Calculated properties

crystal & symmetry & system & functional & remark & result & experiment \\
\hline
Mn3Co2RuAs3 & Amm2 & - & r²SCAN & - & formation enthalpy -0.30 eV atom⁻¹ & - \\
Ba₂LaBiO₆ & C2/m, #12 & - & r2SCAN+rVV10 & - & atomic volume 16.9 Å³ per atom & - \\
Sr₂NiSbO₆ & I4/m, #87 & - & r²SCAN & - & formation enthalpy -2.13 eV atom⁻¹ & - \\
PrMg₅Pt₂ & Immm, #71 & - & PBEsol & 4f moments left out & net magnetization 0.00 Bohr magnetons per atom & - \\
La₃S₄ & I4̄3d, #220 & - & PBE & - & atomic volume 23.9 Å³ per atom & volume 23.76 Å³/atom (diffraction) \\
1T-PtSe2 & P-3m1 & - & r2SCAN+D4 & - & atomic volume 21.6 Å³ per atom & volume 20.18 Å³/atom (diffraction) \\
CaLa₈Mn₇O₂₄ & P1̄, #2 & - & r2SCAN+U & - & mass per unit volume 6.43 g cm⁻³; formation energy with respect to competing phases 7 meV/atom & - \\
BaSr₅O₆ & P4/mmm, #123 & - & HSE06 & - & formation enthalpy -2.71 eV atom⁻¹ & - \\
LiTaNi₂Sb₂ & I4̄2d, #122 & gap: HSE06, wavelength: 589, thickness: 500 & r2SCAN with independent particles and HSE06's gap, at 589 nm & - & refractive index n (λ = 589 nm) 4.36; birefringence (λ = 589 nm) 1.424 & - \\
Ge₄As₂Te₇ & R3̄m, #166 & - & r2SCAN+rVV10 & - & net magnetization 0.00 Bohr magnetons per atom & - \\
FeB-type TiSi & Pnma & - & r²SCAN & - & atomic volume 14.7 Å³ per atom & - \\
FeTi₂VO₇ & P1̄, #2 & - & r2SCAN+U & - & energy by which FM order is favored over the best competing order -97 meV per magnetic atom & - \\
Co₂Ge₃S₈ & I4̄, #82 & - & r²SCAN & - & mass per unit volume 3.56 g cm⁻³; formation energy with respect to competing phases 36 meV/atom; cohesive energy (E_coh) 3.85 eV atom⁻¹ & - \\
Rb₃Mn₂Br₇ & I4/mmm, #139 & - & r2SCAN+U+rVV10 & - & mass per unit volume 3.97 g cm⁻³; formation energy with respect to competing phases 10 meV/atom & - \\
NaV₂HSe₂ & C2/m, #12 & - & r2SCAN+rVV10 & - & mass per unit volume 4.46 g cm⁻³; formation energy with respect to competing phases 22 meV/atom; cohesive energy (E_coh) 4.02 eV atom⁻¹ & - \\
LuU₄N₅ & I4/mmm, #139 & - & r²SCAN & - & formation energy with respect to competing phases 26 meV/atom; DOS at the Fermi level 0.55 per eV per atom & - \\
RbSbO₂ & C2/c, #15 & - & r²SCAN & - & net magnetization 0.00 Bohr magnetons per atom & - \\
Y₄MnCr₃O₁₄ & R3̄m, #166 & - & r2SCAN+U & - & net magnetization 0.41 Bohr magnetons per atom & - \\
Cs₅Zr₂Br₂F₁₁ & I4/mmm, #139 & - & HSE06 & - & calculated band-gap energy 5.40 eV & - \\
CoVO(PO₄) & C2/c, #15 & - & r2SCAN+U & - & formation enthalpy -2.28 eV atom⁻¹ & - \\
Na₂ZnSnSe₄ & I4̄, #82 & - & r2SCAN+rVV10 & - & atomic volume 27.5 Å³ per atom & - \\
HgTa3S6 & P6322 & no spin & r²SCAN & - & formation enthalpy -1.04 eV atom⁻¹ & - \\
ScCr2B4 & Immm & - & r²SCAN & - & mass per unit volume 4.86 g cm⁻³; formation energy with respect to competing phases 73 meV/atom; cohesive energy (E_coh) 5.66 eV atom⁻¹; DOS at the Fermi level 0.28 per eV per atom & - \\
La₂PdPtBi₂ & P3m1, #156 & - & HSE06 & - & atomic volume 26.1 Å³ per atom & - \\
CsKAuSn & I-42m & - & r²SCAN & - & calculated band-gap energy 0.75 eV & - \\
Mn9Be4Ga3 & P4/mmm & - & r²SCAN & - & net magnetization 1.21 Bohr magnetons per atom & - \\
LiB & Pn3̄m, #224 & - & r²SCAN & - & mass per unit volume 1.53 g cm⁻³; formation energy with respect to competing phases 211 meV/atom; cohesive energy (E_coh) 3.91 eV atom⁻¹ & - \\
KNbOI₄ & C2, #5 & - & r2SCAN+rVV10 & - & energy per unit area required to peel a layer from the bulk 15.3 meV/Å^2; single-layer E_vac − E_VBM (E_vac − EF for a metal) 6.22 eV; net magnetic moment per unit area of a freestanding monolayer 0 μB per nm²; calculated minimum vertical gap of the isolated monolayer minus its band gap 0.00 eV; calculated bulk-to-monolayer band-gap widening -0.01 eV & - \\
NiMn12Cl21F5 & P1 & - & r2SCAN+U+rVV10 & - & calculated Eg (direct) 3.99 eV & - \\
CsClO₄ & R3m, #160 & - & HSE06 & - & calculated Eg (direct) 7.37 eV; mass per unit volume 3.18 g cm⁻³; formation energy with respect to competing phases 99 meV/atom & CsClO4 (phase not stated): density 3.327 g/cm³ (277 K, orthorhombic) \\
AlB2-type MnB₂ & - & - & PBE & - & atomic volume 7.7 Å³ per atom & volume 7.92 Å³/atom (diffraction) \\
InBF₄ & I4̄2m, #121 & - & HSE06 & - & calculated Eg (direct) 5.49 eV & - \\